[HSE06] Ti5AlSb2 (space group C2/c, #15), neutral Al vacancy, 32-atom cell, from the pure elements (remark: doubtful: it includes the strain energy of another functional's geometry): formation energy = 3.57 eV
[vdW-DF2] PbCdZn2Se4 (space group I-4), (100) surface, 9.2 Å film: valence band maximum below the vacuum level = 5.89 eV
[SOGGA] D019 WIr3, substitutional Co impurity at the Ir site, 1 in 18 (remark: doubtful: it includes the strain energy of another functional's geometry): energy of substitution = 0.39 eV
[PBEsol] SnSi5C2 (space group Pmm2, #25): formation enthalpy = 0.42 eV atom⁻¹
[BEEF-vdW] In3Ga3P2Sb4 (space group Cm, #8), substitutional Si impurity at the In site (site 3 of 3), 1 in 9 (remark: doubtful: it includes the strain energy of another functional's geometry): energy of substitution = 0.28 eV
[GAM] SrPtZn (space group P-6m2), Hg substituting for Zn, 1 in 8: DOS within ~0.4 eV of E_F = 0.409 states/eV per atom
[r²SCAN] YRh2As2 (space group P4/nmm), (100) surface, 4.2 Å film: DOS within ~0.2 eV of E_F = 0.767 states/eV per atom
[HSEsol] SnSSe (space group C2/m, #12), two-dimensional crystal, 2 layers: calculated smallest valence-to-conduction band gap at the same k-point = 1.654 eV
[LAK] FeAl2 (space group Fddd, #70), neutral Fe vacancy, 48-atom cell: calculated electronic gap between occupied and empty levels = 0.000 eV
[AM05] CdSiP2 (space group I-42d, #122), substitutional Au impurity at the Cd site, 1 in 10 (remark: doubtful: it includes the strain energy of another functional's geometry): energy of substitution = 0.96 eV
[r2SCAN+D3(BJ)-ATM] Mg2CdHgSe4 (space group I-42m), Bi substituting for Se, 1 in 16 (remark: doubtful: it includes the strain energy of another functional's geometry): energy of substitution = 3.02 eV
[r²SCAN] La8Ge3AsTe4 (space group R-3m, #166), neutral Te vacancy (site 1 of 2), 32-atom cell: DOS within ~0.4 eV of E_F = 0.363 states/eV per atom
[optB88-vdW] WPt5 (space group Cmmm, #65), (010) face, 17.6 Å film: workfunction = 4.99 eV
[r2SCAN+rVV10] SrLaAu3 (space group Cmcm, #63), (001) face, 9.1 Å film: DOS within ~0.2 eV of E_F = 0.635 states/eV per atom
[HSE06] MgZn2Se2Te (space group Imm2, #44): atomic volume = 26.2 Å³/atom
[PBEsol] Ba2Rh3PdSb4 (space group C222, #21), substitutional Cd impurity at the Sb site (site 2 of 3), 1 in 12: energy of substitution = 1.08 eV
[HSE06] NbW2Mo (space group Fm-3m, #225), (110) face, 4.5 Å film (remark: doubtful: it includes the strain energy of another functional's geometry): surface energy per unit area = 3.21 J m⁻²
[HSE06] In2PSb, (110)-oriented film, about 9 Å thick: calculated smallest valence-to-conduction band gap at the same k-point = 1.680 eV
[HSE06] Fe3Al2Si3 (space group P-1, #2), substitutional C impurity at the Si site (7-fold site), 8.33% C: calculated width of the largest electronic gap close to E_F = 1.041 eV, calculated electronic gap between occupied and empty levels = 1.041 eV [expt.: undoped Fe3Al2Si3 (P-1): band gap 0.18 eV (polycrystal, Arrhenius plot of resistivity)]
[HSE06] W6Ni7 (space group R-3m, #166): calculated E_g = 0.00 eV
[r2SCAN+D3(BJ)] W2SSe3 (space group Pmm2, #25), neutral W vacancy (site 3 of 4), 24-atom cell: avg. 1NN radial relaxation around the defect (+ outward, − inward) = -0.013 angstrom, largest displacement of a host atom = 0.072 angstrom
[SG4] AuAg2GeSe4 (space group I-4, #82): DOS within ~0.4 eV of E_F = 0.502 states/eV per atom
[MACE-MPA-0+D3(BJ) (machine-learned potential)] alpha-UO3 (space group P-3m1), (10-10) surface, 13.0 Å film: surface energy per unit area = 0.70 J m⁻²
[PBEsol] LiMg3Rh4Zn4 (space group Cm, #8): DOS within ~0.4 eV of E_F = 0.341 states/eV per atom, ΔH_mix relative to MgRhZn (Amm2) and LiRhZn (Amm2) = 11.26 meV/atom